First-principles data

[HSE06] SnPb7Cs8O12 [P21/m]: computed band gap = 3.1 eV
[HSEsol] Hg26BeS27 [F-43m]: computed band gap = 0.5 eV
[HSE06] TaAsO4 [Pna21]: computed band gap = 4.5 eV
[HSE06] NbAg8P7N16 [C2]: computed band gap = 3.2 eV
[HSE06] SrAcMgO2(AsO4) [Pnma]: computed band gap = 4.0 eV
[HSE06] zinc phosphorus trisulfide [C2/c]: computed band gap = 3.8 eV; vs observed: Zn2P2S6 (C2/m): optical gap = 3.4 eV
[HSE06] Sn2InCd4Li8SbTe16 [Pm]: computed band gap = 0.9 eV
[HSE06] strontium zinc oxide [I-42d]: computed band gap = 3.6 eV; vs observed: SrZnO2 (Pnma): band gap = 3.95 eV (nanostructure, optical absorption edge)
[an optimally tuned hybrid] MgSi4C4O [P-3m1]: computed band gap = 3.4 eV
[r2SCAN+rVV10] NdLiCl4 [I41/a] (remark: 4f levels left out): computed band gap = 5.0 eV
[r2SCAN+U+rVV10] GdCuO3 [R-3c]: computed band gap = 0.9 eV
[DD-RSH-CAM with spin-orbit coupling] alacranite (As8S9) [P2/c]: computed band gap = 2.8 eV
[r2SCANh] YSr2KTe4 [Cmmm]: computed band gap = 2.4 eV
[r2SCAN] FeNiAs2 [Pmma]: computed band gap = 0.0 eV
[r2SCAN] Al2SiS [I-42d]: computed band gap = 1.4 eV
[r2SCAN+rVV10] BeSc2Te4 [Pnma]: computed band gap = 0.8 eV
[HSEsol] TaIn17Sb6S36 [Pm]: computed band gap = 0.6 eV
[HSE06] PbMg24Zn7O32 [Pm-3m]: computed band gap = 3.6 eV
[HSE06] Rb2Ca3Si4Te4O24 [R-3]: computed band gap = 5.4 eV
[r2SCANh] Al31CdAs31Po [R3m]: computed band gap = 1.9 eV
[HSE06] CaSrBa2Li2Si2N6 [Cc]: computed band gap = 2.9 eV
[r2SCAN] Ta3Ti2CoO12 [Cmm2]: computed band gap = 0.2 eV
[DD-RSH-CAM with r2SCAN's spin-orbit coupling] Ba13Hg2Te13 [I4/mmm]: computed band gap = 1.8 eV
[r2SCAN+rVV10] Sc9K2RbTe12 [C2/m]: computed band gap = 0.0 eV
[DD-r2SCANH with spin-orbit coupling] TlIn2B3O9 [C2/c]: computed band gap = 4.9 eV
[HSE06] Se5S [P1]: computed band gap = 2.1 eV
[DD-RSH-CAM with spin-orbit coupling] BeGe3N3F5 [P-31m]: computed band gap = 3.9 eV
[HSE06] Li2MgAl4Te8 [P-4]: computed band gap = 2.6 eV
[r2SCAN] Zn2OsNi12Fe [P4/mmm]: computed band gap = 0.0 eV
[DD-r2SCANH with spin-orbit coupling] PtPbF6 [R-3]: computed band gap = 5.3 eV
[r2SCAN+rVV10] CaCuSb [P4/nmm]: computed band gap = 0.0 eV
[HSE06] Sr2Si3O8 [P21/c]: computed band gap = 6.1 eV